Task: estimate the GW (G₀W₀@PBE) result for trigonal LaYO3 (P-3m1, trigonal).
Answer: calculated band gap 5.79 eV

Task: estimate the GGA-PBEsol result for marcasite-type OsP2 (-1% [100] uniaxial strain).
Answer: calculated band gap 0.80 eV
Experimentally, unstrained OsP2 (Pnnm) has a band gap of 1.13 eV (powder, 298 K, diffuse reflectance).

Q: What does GGA-PBE give for orthorhombic ordered W0.5Mo0.5 (Cmmm, orthorhombic) (-2% isotropic strain within the (010) plane)?
A: The calculated band gap is 0.00 eV.

Task: estimate the HSE06@PBE result for monoclinic Sn2OF2 (C2/m, monoclinic) (-1% isotropic strain within the (001) plane) (remark: doubtful: the k-points may have missed a band edge, or a crossing of bands).
Answer: calculated band gap 3.12 eV

Q: What does GGA-PBE give for hexagonal CdTe (initial space group Cmc21)?
A: The calculated band gap is 0.65 eV.
In the lab, CdTe (P63mc) shows a band gap of 1.47 eV (film, UV-Vis absorption).

Task: estimate the HSE06 result for willemite-II Si3N4.
Answer: calculated band gap 5.52 eV
In experiments on Si3N4 (amorphous), the band gap is 5.0 eV (approximate value).

Task: estimate the GGA-PBEsol result for trigonal Cd3SeTe2 (P3m1, trigonal).
Answer: calculated band gap 0.26 eV

Q: What does GGA-PBE give for rhombohedral Li2IrMoO6 (R-3, rhombohedral)?
A: The calculated band gap is 0.00 eV.

Task: estimate the HSE06 result for BC8 C.
Answer: calculated band gap 3.50 eV
As measured, C (diamond, Fd-3m) has a band gap of 5.4 eV (298 K).

Task: estimate the GGA-PBE result for a sheet of YCI (+1.2% biaxial strain in its plane).
Answer: calculated band gap 0.00 eV

Q: What does HSE06@PBE give for hexagonal KCa4AsO3 (P-6m2, hexagonal) (-2% isotropic strain within the (10-10) plane)?
A: The calculated band gap is 2.04 eV.

Q: What does GW (G₀W₀@PBE) give for trigonal Mg3SeTe2 (P3m1, trigonal) (+1% isotropic strain within the (0001) plane)?
A: The calculated band gap is 3.11 eV.

Q: What does HSE06 give for monoclinic ordered Y3Sc0.5Al0.5N4 (P2/m, monoclinic)?
A: The calculated band gap is 1.12 eV.

Q: What does GGA-PBE give for monoclinic In2GaAl3As6 (Cm, monoclinic) (-1% isotropic strain within the (010) plane)?
A: The calculated band gap is 0.63 eV.

Task: estimate the r²SCAN result for tetragonal LaYAl2O6 (P4/mmm, tetragonal) (-0.8% [001] uniaxial strain).
Answer: calculated band gap 3.60 eV

Task: estimate the GGA-PBE result for hexagonal Na2SeO (P-6m2, hexagonal) (at 2.5 gigapascals).
Answer: calculated band gap 0.33 eV

Task: estimate the optB88-vdW result for monoclinic ordered HfS1.2Se0.4Te0.4 (Cm, monoclinic) (+1% [100] uniaxial strain).
Answer: calculated band gap 0.00 eV

Q: What does r²SCAN give for a sheet of Bi2OSe2?
A: The calculated band gap is 1.14 eV.

Q: What does LDA+SOC give for hexagonal ordered W0.5Mo0.5Te2 (P-6m2, hexagonal) ((0001) in-plane biaxial strain of +1.5%, no out-of-plane cell relaxation)?
A: The calculated band gap is 0.53 eV.

Task: estimate the HSE06@PBE result for InGa3B4O12 (R32) (-2.4% biaxial strain in the (0001) plane, other dimensions held).
Answer: calculated band gap 4.51 eV

Task: estimate the r²SCAN result for an atomically thin sheet of MoSeTe (-2.4% equibiaxial in-plane strain).
Answer: calculated band gap 1.47 eV

Q: What does r²SCAN give for orthorhombic Ba2OI2 (Cmmm, orthorhombic)?
A: The calculated band gap is 3.09 eV.

Task: estimate the r2SCAN0 result for Na3V6N11 (P4bm) (+3.6% biaxial strain in the (100) plane).
Answer: calculated band gap 2.40 eV

Task: estimate the HSE06 result for tetragonal Ba2TiSnO6 (P4/mmm, tetragonal) (uniaxially strained by +4.5% along [110], zero transverse strain).
Answer: calculated band gap 2.97 eV

Q: What does GW (G₀W₀@PBE) give for rhombohedral GaTe (R3m, rhombohedral)?
A: The calculated band gap is 1.03 eV.
Experiment gives GaTe (layered, C2/m) a band gap of 1.8 eV (0 K).

Task: estimate the HSE06@PBE result for PbZrO3 (Amm2) (+1.12% shear strain between [001] and [010]).
Answer: calculated band gap 3.64 eV

Q: What does r²SCAN give for tetragonal ordered InP0.5As0.5 (P-4m2, tetragonal)?
A: The calculated band gap is 0.53 eV.

Q: What does WC give for orthorhombic ordered Ba0.5Ca0.5TiO3 (Amm2, orthorhombic)?
A: The calculated band gap is 1.99 eV.

Q: What does GGA-PBEsol give for monoclinic Hf2Ti5N7 (C2/m, monoclinic) (C2/m site ordering, fraction of unlike pairs = 48%)?
A: The calculated band gap is 0.00 eV.

Q: What does RPBE give for zincblende Si0.5Sn0.5?
A: The calculated band gap is 0.49 eV.

Q: What does HSEsol give for an atomically thin sheet of Ti3SnS8 (fixed Zr3SnS8 cell)?
A: The calculated band gap is 0.51 eV.

Q: What does HSE06@PBE give for defect chalcopyrite HgGa2S4 (I-4, tetragonal) ((001) in-plane biaxial strain of +1.5%, no out-of-plane cell relaxation)?
A: The calculated band gap is 2.61 eV.
As measured, unstrained HgGa2S4 (I-4) has a band gap of 2.84 eV (single crystal, photoelectric measurements).